Simulation summary

crystal & symmetry & theory & cell volume per atom [A^3/atom] & measured \\
\hline
GaPdNiLa & P-3m1 & r2SCAN meta-GGA & 20 & - \\
IrRu$_{2}$ & C2/m & r2SCAN meta-GGA & 14 & - \\
PtRh$_{2}$W & I4/mmm & r2SCAN meta-GGA & 14 & - \\
UInSrBr$_{6}$ & P-31c & r²SCAN+U & 40 & - \\
Pt$_{5}$Pd$_{5}$Sr$_{2}$ & Pmmm & r2SCAN meta-GGA & 19 & - \\
Sn$_{5}$In$_{4}$Mg & P4/mmm & r2SCAN meta-GGA & 26 & - \\
InCu$_{2}$Cl$_{6}$ & C2/c & r²SCAN+U+rVV10 & 23 & - \\
Bi$_{2}$OSF$_{2}$ & Pmc2$_{1}$ & r²SCAN+rVV10 & 17 & - \\
AgCaF$_{5}$ & P2$_{1}$/c & r2SCAN meta-GGA & 14 & - \\
RhPtTe$_{2}$ & R3m & r²SCAN+rVV10 & 22 & - \\
CeUCl6 & P-6 & r²SCAN+U & 26 & - \\
Ga$_{5}$Zn$_{3}$Y$_{2}$ & Ibam & r2SCAN meta-GGA & 18 & - \\
ThZnBa$_{2}$Te$_{5}$ & Cmc2$_{1}$ & r²SCAN+rVV10 & 36 & - \\
Ni$_{3}$MnCa$_{2}$Ge$_{4}$ & P-4m2 & r2SCAN meta-GGA & 17 & - \\
Ni(NH$_{3}$)$_{4}$(SCN)$_{2}$ & C2/m & r²SCAN+rVV10 & 10 & volume 10.89 Å³/atom (diffraction) \\
Co$_{3}$Mg$_{2}$Ge & R-3m & r2SCAN meta-GGA & 14 & - \\